Computed values

r²SCAN predicts that monoclinic GaInB4As6 (space group Cm) (uniaxially strained by -1% along [001]) has a mean atomic volume of 16.9 A^3/atom.
PBEsol predicts that tetragonal Ru2NdAsP (space group I4mm) (remark: doubtful: the cell isn't fully relaxed) has a minimum optical phonon frequency ω_min at the Γ point (imaginary modes negative) of 99.14 cm⁻¹.
HSE06 gives orthorhombic TiCs2F2Br2Cl2 (space group Fmmm) (remark: doubtful: two programs disagree under PBEsol) a lattice parameter a of 10.30 Å and a unit cell dimension c of 10.83 Å.
HSE06 predicts that a free-standing 2D crystal of ScGeBiTe4 (isotropic in-plane strain of +1.5%) (remark: doubtful) has an electron affinity of 5.07 eV.
MACE-MPA-0 (machine-learned potential) predicts that orthorhombic NiZrGe (space group Pnma) (uniaxially strained by +2% along [010]) has an energy relative to the unstrained structure of 2.171 meV atom⁻¹ and a tension-positive uniaxial stress of 2.178 GPa.
PBEsol gives rhombohedral SrSiF (space group R-3m) a computed Eg^dir of 1.229 eV.
HSE06 predicts that M'-LuTaO4 (space group P2/c) has a computed E_gap of 5.68 eV.
rev-vdW-DF2 gives trigonal Pt3NbS8 (space group P-3m1) (+1.2% (0001) biaxial strain) a computed E_gap of 0.00 eV.
PET-OMat-S (machine-learned potential) gives orthorhombic ZnCdTe2 (space group Pmn21) a mean atomic volume of 32.8 A^3/atom.
PBEsol predicts that tetragonal Pt6NiCo (space group I4/mmm) has a ΔHf of -0.05 eV per atom.
When SnBaO3 (cubic perovskite, Pm-3m) is measured, the bulk modulus is 178 GPa (powder, high-pressure x-ray diffraction). rigid-ion Morse (force field) gives rhombohedral SnBaO3 (space group R-3m) a bulk elastic modulus of 98 GPa.
PBEsol gives rhombohedral AuBa2P (space group R3m) a minimum optical phonon frequency ω_min at the Γ point (imaginary modes negative) of 53.68 cm⁻¹.
PBEsol predicts that tetragonal Ga2Ni3IrRe2 (space group P-4m2) has an elastic constant C33 of 333.2 GPa, an elastic constant C44 of 100.1 GPa and a Poisson's ratio (Hill) of 0.379.
PBEsol gives hexagonal ZnCaOS (space group P63mc) a mean atomic volume of 17.0 A^3/atom.
LDA predicts that trigonal MgSb4Te7 (space group P-3m1) (remark: doubtful: it includes the strain energy of another functional's geometry) has a ΔHf of -0.21 eV per atom.
MACE-MPA-0+D3(BJ) (machine-learned potential) gives 1T-Sc2CCl2 an elastic constant C44 of 13.05 GPa and a Poisson's ratio (Hill) of 0.260.